Simulation summary

crystal, symmetry, case, theory, result, expt.
TcCo2O4, Imm2, -, r²SCAN+U, formation energy -1.5 eV per atom, -
SnZnNi2, Fm-3m, -, r²SCAN, elastic shear modulus 41 GPa; elastic modulus 112 GPa, -
WC-type molybdenum mononitride, P-6m2, -, GGA-PBE, net magnetic moment μ 0.0 Bohr magnetons per atom, -
NiGdSb, P63/mmc, -, r²SCAN, atomic volume 22 Å³ per atom, -
Mn12MgLu10C18, I-43m, -, r²SCAN, atomic volume 12 Å³ per atom, -
Fe2YSi2, I4/mmm, -, GGA-PBE, crystallographic density Dx 5.71 g/cm^3; energy relative to the most stable decomposition products -65 meV atom⁻¹; cohesive energy of the solid 5.31 eV per atom; DOS at the Fermi level 0.92 per eV per atom, -
Cs2RbBe2TaO6, P-3m1, -, HSE, formation energy -2.3 eV per atom, -
In4AuPt, P4/mmm, -, r²SCAN, calculated electronic band gap 0.0 eV, -
SiH3I, P21/c, -, r²SCAN+rVV10, atomic volume 19 Å³ per atom, volume = 19.59 Å³/atom (diffraction)
PdMnTe, P4/nmm, -, r²SCAN+rVV10, net magnetic moment μ 0.0 Bohr magnetons per atom, -
MnK2Br6, Fm-3m, -, r²SCAN+U, crystallographic density Dx 3.70 g/cm^3; energy relative to the most stable decomposition products 50 meV atom⁻¹, -
PtI3Cl, P-1, -, HSE, calculated electronic band gap 1.4 eV, -
NbCrN2, P-6m2, nonmagnetic calculation, GGA-PBE, atomic volume 10 Å³ per atom, -
CsAsO3, Cmc21, -, r²SCAN, formation energy -1.7 eV per atom, -
TlGaF4, I4/mcm, -, r²SCAN+rVV10, calculated electronic band gap 4.5 eV, -
cesium tetrachloromanganate(II), I4/mmm, -, "r²SCAN+U+rVV10 fit to orders, Monte Carlo", antiferromagnetic ordering temperature T_N by total-energy mapping 41 K, Néel temperature = 52 K (tetragonal)
CaFe2O6, P-31m, -, r²SCAN+U, atomic volume 11 Å³ per atom, -
cesium aluminate, Fd-3m, -, derived from r²SCAN and from AFQMC on cohesion (with the RPA's size correction), cohesive energy density (CED) by auxiliary-field QMC 0.316 eV/Å³, -
Cs7Sn2I8Br3, P4/mmm, -, HSE, calculated direct band gap 1.12 eV, -
Ga9La4Ge, Amm2, -, r²SCAN, formation energy -0.8 eV per atom, -
LaOS, I4/mmm, -, GGA-PBE, formation energy -2.6 eV per atom, -
scheelite-type sodium perrhenate, -, "gap: G0W0, wavelength: 589, thickness: 500", r²SCAN with independent particles and G0W0's gap, ε∞ (IPA) 3.44, -
CrFe2CuS5, P21/m, -, r²SCAN, "max. atomic moment 3.33 μ_B; μ_0M_s 0.00 T; lowest energy among non-FM spin configurations, referenced to FM -242 meV per magnetic atom", -
LiGe, I41/a, -, r²SCAN, elastic shear modulus 28 GPa; elastic modulus 70 GPa, -
L10 RhMn, -, -, GGA-PBE, net magnetic moment μ 0.0 Bohr magnetons per atom, -
BeIrWB3, Pmc21, -, r²SCAN, net magnetic moment μ 0.0 Bohr magnetons per atom, -
WNa4O5, P-1, -, GGA-PBE, net magnetic moment μ 0.0 Bohr magnetons per atom, -
Cs5BiO5, P1, -, HSE, calculated direct band gap 2.88 eV, -
YNaK2F6, P21/c, -, r²SCAN, crystallographic density Dx 3.09 g/cm^3; energy relative to the most stable decomposition products 26 meV atom⁻¹; cohesive energy of the solid 4.80 eV per atom, -
GaCoFe2, P4/mmm, -, r²SCAN, atomic volume 12 Å³ per atom, GaCoFe2 (Fm-3m): volume = 11.99 Å³/atom (diffraction)
AuSr2P2, P63/mmc, -, GGA-PBE, crystallographic density Dx 5.67 g/cm^3; energy relative to the most stable decomposition products 57 meV atom⁻¹; cohesive energy of the solid 3.58 eV per atom; DOS at the Fermi level 0.03 per eV per atom, -
Ta3K2I9, C2/m, -, rev-vdW-DF2, atomic volume 36 Å³ per atom, -